Benchmark for PtGa (P213)

Formation energy
- lab: -114.6 kJ/mol, or -0.5939 eV/atom (formation enthalpy, 298 K, direct synthesis calorimetry)
- lab: -115 kJ/mol, or -0.594 eV per atom (formation enthalpy, give or take 0.024, by direct synthesis calorimetry)
- calculated, PBEsol: -0.664 eV/atom
- calculated, PET-OMAD-S (machine-learned potential): -0.653 eV/atom
- calculated, PBE: -0.627 eV/atom
- calculated, LDA: -0.665 eV/atom
- calculated, r²SCAN: -0.676 eV/atom
- calculated, PET-MAD-S 1.6 (machine-learned potential): -0.674 eV/atom
- calculated, the RPA on formation and cohesion (on r2SCAN's orbitals): -0.7 eV/atom
- calculated, MACE-MPA-0 (machine-learned potential): -0.656 eV/atom

Superconducting temperature
- lab: 1.74 K (B20)
- calculated, isotropic Eliashberg theory in PBEsol: 0 K
- calculated, r²SCAN: 0 K
- calculated, anisotropic Eliashberg theory in PBEsol: 0 K
- calculated, PBEsol + spin-orbit coupling: 0 K